MgMn2O4 (I41/amd): calculated and measured properties

### Volume
| source | value | notes |
|---|---|---|
| revTPSS | 10.92 Å³/atom | calculated |
| PBE+U | 11.39 Å³/atom | calculated |
| r2SCAN+rVV10 | 10.75 Å³/atom | calculated |
| r2SCAN+U+rVV10 | 10.83 Å³/atom | calculated |
| GGA-PBE | 11.19 Å³/atom | calculated |
| r²SCAN | 10.85 Å³/atom | calculated |
| r2SCAN+U | 10.93 Å³/atom | calculated |
| measured | 10.88 Å³/atom | diffraction |